Computed values

Al₅InN₆ [#164]
functional: LDA
calculated band gap: 3.0 eV

CuGaO2 [P4/mmm]
functional: PBE
formation energy from the elements: -0.8 eV per atom

Sb4Al2P3As3 [P3m1]
functional: PBEsol0
calculated minimum vertical band gap: 1.271 eV

delafossite LaCuO2 [R-3m]
functional: B3LYP
calculated band gap: 4.5 eV

Pt₂Si [#62]
functional: LDA
density of electronic states g(E) within roughly 0.4 eV on either side of the Fermi level: 0.165 states/eV per atom

cubic BaFeO₃ [#221]
functional: HSE06
magnetic moment per atom: 0.8 μB per atom
measured: saturation moment per atom = 0.7 μB (cubic perovskite, powder, in a saturating field, magnetisation)

ordered LaGa₀.₅Al₀.₅O₃ [#87]
functional: PBEsol
volume per atom: 11 Å³/atom

SbFeNi₂O₆ [#146], under biaxial strain of +1% in the (0001) plane
functional: PBE
a-axis length: 5.160 angstrom
cell parameter along the c axis: 13.69 angstrom
density: 6.169 g/cc
mean NN distance: 1.979 angstrom
minimum first-shell distance around O: 1.948 angstrom
longest O–neighbour distance in the first coordination sphere: 2.203 angstrom

WGeSi [#107]
functional: PBEsol
a-axis length: 3.257 angstrom
cell parameter along the c axis: 8.013 angstrom
density: 11.12 g/cc
mean NN distance: 2.629 angstrom
minimum first-shell distance around Ge: 2.627 angstrom
longest Ge–neighbour distance in the first coordination sphere: 2.684 angstrom

InScO₃ [#155], lattice parameters set to InGaO₃ values
functional: PBEsol
calculated minimum vertical band gap: 3.431 eV

MgCoGe₂O₆ [#15]
functional: r²SCAN
largest on-site spin moment: 2.700 μB

NbMo₃S₈ [#187]
functional: LDA
density of electronic states g(E) within roughly 0.4 eV on either side of the Fermi level: 0.203 states/eV per atom

MnFePt [#156]
functional: SevenNet-0 (machine-learned potential)
volume per atom: 13 Å³/atom

RuCuBC [#38]
functional: PET-OMat-S (machine-learned potential)
volume per atom: 9 Å³/atom

Sc₃Ga₃WO₁₂ [#146]
functional: PET-OMAD-S (machine-learned potential)
VRH shear modulus G: 46.26 GPa
Young's modulus (Voigt–Reuss–Hill average): 125.3 GPa
elastic tensor component C11: 187.1 GPa
elastic tensor component C12: 92.24 GPa
elastic tensor component C13: 119.6 GPa
elastic tensor component C33: 309.7 GPa

NbTi₃O₈ [#12], -1.2% axial strain in the [100] direction
functional: PBE
a-axis length: 9.300 angstrom
cell parameter along the b axis: 5.992 angstrom
cell parameter along the c axis: 4.741 angstrom
density: 4.583 g/cc
mean NN distance: 1.983 angstrom
minimum first-shell distance around Nb: 2.001 angstrom

Ba₂FeSnO₆ [#225]
functional: PET-OMat-S (machine-learned potential)
compression modulus: 111 GPa

wurtzite SiC, wurtzite starting geometry
functional: PBE
formation energy from the elements: -0.3 eV per atom
measured: SiC (3C, F-43m): formation enthalpy = -0.325 eV/atom (298 K)

zircon (ZrSiO₄), -1.5% axial strain in the [110] direction
functional: PBE
strain energy per atom: 1.249 meV per atom
stress along the uniaxial loading direction (positive for tension): -2.200 GPa

Mg4GeSiO8 [P3m1]
functional: MS2
average electron effective mass: 0.40 m0

K₂Bi₂Fe₂O₇ [#164]
functional: PBE+U
magnetic moment per atom: 0.0 μB per atom

Ag2ReMoO6 [R-3]
functional: MACE-MPA-0 (machine-learned potential)
lowest zone-center optical phonon frequency (negative if imaginary): 62.55 cm^-1

CrNi3Tl2Se4 [P-4m2]
functional: rev-vdW-DF2
formation energy from the elements: -0.3 eV per atom

ZrSnS3Se [P3m1]
functional: rev-vdW-DF2
direction-averaged hole mass mh (harmonic mean): 0.312 m0

CaCu5-type LaNi₅
functional: PW91
calculated band gap: 0.0 eV
measured: band gap = 0 eV (a metal, no gap)

A-type Lu2O3 [P-3m1]
functional: r²SCAN
compression modulus: 166 GPa
measured: Lu2O3 (Mn2O3 type, Ia-3): bulk modulus = 138.96 GPa (polycrystal, 293 K, isothermal, 96% dense, resonance)

TaWMo₂P₄ [#25]
functional: PET-OMat-S (machine-learned potential)
formation energy from the elements: -0.7 eV per atom

ordered InSe₀.₇₅S₀.₂₅ [#156]
functional: r2SCAN+D3(BJ)
formation energy from the elements: -0.7 eV per atom

Hf₅B₄N [#166]
functional: PBEsol
density of electronic states g(E) within roughly 0.2 eV on either side of the Fermi level: 0.367 states/eV per atom

ordered Cd₀.₅Zn₀.₅SnO₃ [#146], +3% shear, axes [112̄0] and [0001]
functional: PBE
average electron effective mass: 0.16 m0

Lu₂ScIn₉ [#164], under biaxial strain of -0.8% in the (112̄0) plane
functional: PBE
a-axis length: 6.446 angstrom
cell parameter along the c axis: 7.936 angstrom
density: 8.247 g/cc
mean NN distance: 3.208 angstrom
minimum first-shell distance around In: 3.200 angstrom
longest In–neighbour distance in the first coordination sphere: 3.282 angstrom

ordered Mg₀.₅Zn₀.₅Se [#160], under 1.5 GPa
functional: r²SCAN
volume per atom: 24 Å³/atom